Compound, Space group, Case, Functional, Remark, Result, experimental value
ZrWCr4, No. 51, -, DFT (PBEsol), -, mean atomic volume 14 Å3/atom, -
TiIrO3, No. 161, -, r2SCAN meta-GGA, -, E_f -1.9 eV/atom, -
Y2Ag, No. 189, at 4 GPa, DFT (PBEsol), -, N(E) within ~0.2 eV of EF 0.745 states/eV per atom, -
gallium vanadate (GaVO4), No. 30, constrained to the GaNbO4 lattice, DFT (PBEsol), -, hole effective mass (harmonic mean over directions) 1.905 m_e, -
La3Ni4Ga2, C2/m, +0.8% biaxial strain in the (100) plane, r2SCAN meta-GGA, -, mean atomic volume 20 Å3/atom, unstrained La3Ni4Ga2 (C2/m): volume 19.89 Å³/atom (diffraction)
chlorotrifluoromethane (CClF3), No. 36, at 1.5 GPa, MACE-MPA-0+D3(BJ) (machine-learned potential), doubtful: it relaxed to a cell whose proportions differ from the given one's by over 8%, mean atomic volume 15 Å3/atom, -
NiCo4Ge2, No. 166, +1.5% biaxial (0001) strain at constant perpendicular cell length, r2SCAN meta-GGA, doubtful, net magnetization 0.3 Bohr magnetons per atom, -
LaAu2ScO4, No. 12, -, optPBE-vdW, -, electron effective mass m* 0.49 m_e, -
PbSn2ZnS4, No. 25, -, DFT (PBEsol), -, mean atomic volume 23 Å3/atom, -
C3H9ClSi, No. 11, (100) in-plane biaxial strain of +1%, HSE06+D3, -, mean atomic volume 11 Å3/atom, "unstrained C3H9ClSi (P21/m): volume 11.72 Å³/atom (157 K, diffraction)"
BaFePtP2, No. 22, -, PBEsol+DMFT, -, max. long-lived d moment (PM state) 0.926 Bohr magnetons; largest unscreened (instantaneous) d-shell local moment 1.929 Bohr magnetons; quasiparticle mass renormalisation 1.880, -
tin selenide (SnSe), -, "two-dimensional crystal, under an in-plane biaxial strain of +1.5%", SevenNet-0 (machine-learned potential), without LO-TO splitting, highest optical phonon frequency at Γ 154 cm-1, -
TaCo2, No. 12, -, r2SCAN meta-GGA, doubtful: it relaxed to a cell whose proportions differ from the given one's by over 8%, N(E) within ~0.2 eV of EF 0.533 states/eV per atom; spin polarization around the Fermi energy 14.32 %; maximum site-projected spin moment 1.605 Bohr magnetons, -
O3-NaScO2, -, "+6.75% shear, axes [0001] and [1-100]", TASK, -, median energy of optical transitions 9.533 eV, -
Ni3Ga, No. 225, -, OFR2, -, mean atomic volume 11 Å3/atom, -
Al6N5As, No. 146, -, SevenNet-l3i5 (machine-learned potential), -, minimum optical phonon frequency ω_min at the Γ point (imaginary modes negative) 157.3 cm-1, -
FePd2Al3, No. 123, -, DFT (PBEsol), -, crystallographic density Dx 7.348 g/cm³; mean nearest-neighbor separation 2.549 Å; cell parameter a 2.893 Å; lattice constant c 9.440 Å; mean distance d_avg of the 14 nearest atoms from the Pd site 2.797 Å, -
Ti4N5, No. 87, "+5.4% shear, axes [110] and [001]", PET-OMat-S (machine-learned potential), -, strain energy 15.63 meV per atom; shearing stress 8.669 GPa, -
KLaTi2O6, No. 38, constrained to the KLaHf2O6 lattice, TPSS, -, calculated band gap Eg 2.2 eV, -
BaNiSnGe2, No. 107, -, DFT (PBEsol), -, crystallographic density Dx 7.135 g/cm³; mean nearest-neighbor separation 2.651 Å; cell parameter a 4.568 Å; lattice constant c 10.26 Å; mean distance d_avg of the 17 nearest atoms from the Ba site 3.466 Å, -
Sc6CSb, No. 148, -, HSE06 hybrid DFT, -, mean atomic volume 21 Å3/atom, -
FeIr3Pd3, No. 8, -, HSE06 hybrid DFT, not the ground state, net magnetization 0.8 Bohr magnetons per atom, -
GeMg4O5, No. 139, at 10 GPa, r2SCAN meta-GGA, -, cell parameter a 3.008 Å; lattice constant c 21.30 Å; crystallographic density Dx 4.305 g/cm³; mean nearest-neighbor separation 2.050 Å; shortest Mg nearest-neighbour distance 2.019 Å; longest center-to-vertex distance in the Mg coordination polyhedron 2.247 Å, -
Pt3Pd2Cu, No. 164, at 3 GPa, mBEEF, -, N(E) within ~0.2 eV of EF 1.342 states/eV per atom, -
C16H4F6P2O2, No. 2, -, HSE06+D3(BJ), -, compression modulus 11 GPa, -
Na2LiSbS4, No. 82, "ordering with I-4 symmetry, 33% of pairs unlike", r2SCAN meta-GGA, -, N(E) within ~0.4 eV of EF 0.593 states/eV per atom, -
SrPb3Po4, Pm-3m, -, HSE06 hybrid DFT, -, compression modulus 38 GPa, -
Mg2ScNi9, No. 166, +2% biaxial (0001) strain at constant perpendicular cell length, r2SCAN meta-GGA, -, mean nearest-neighbor separation 2.493 Å; shortest Sc nearest-neighbour distance 2.788 Å; longest center-to-vertex distance in the Sc coordination polyhedron 3.337 Å, -
TcPt3O6, No. 65, -, DFT (PBEsol), -, θD^el 318.8 K, -
LaAu, No. 194, -, DFT-LDA, doubtful: it relaxed to a cell whose proportions differ from the given one's by over 8%, mean atomic volume 28 Å3/atom, -
Sn3Te4, No. 12, -, HSE06 hybrid DFT, -, mean atomic volume 33 Å3/atom, -
RuNiAl2, No. 123, -, HSE06 hybrid DFT, without LO-TO splitting, highest optical phonon frequency at Γ 408 cm-1, -